Computed values

Within PBE, EuCd<sub>2</sub>P<sub>2</sub> (space group P-3m1, trigonal) is found to have a volume per atom of 23 Å³ per atom.
Within revPBE+D3, tephroite (Mn<sub>2</sub>SiO<sub>4</sub>) (remark: D3 may have made this false) is found to have a spin contribution to the Mn magnetic moment of 4.13 Bohr magnetons. In experiments on it, the ordered moment is 5 μB (orthorhombic, for Mn, 4.2 K).
Within r²SCAN+D3, ε-FeSi (remark: the highest polar mode's) is found to have a Γ-point TO mode frequency of 496 cm⁻¹.
Ba<sub>5</sub>In<sub>4</sub>Te<sub>4</sub>S<sub>7</sub> (space group Imm2, orthorhombic) was studied in vdW-DF3-opt2, where its volume per atom equals 31 Å³ per atom. Measurements on Ba5In4Te4S7 (Imm2) find a volume of 31.43 Å³/atom (293 K, diffraction).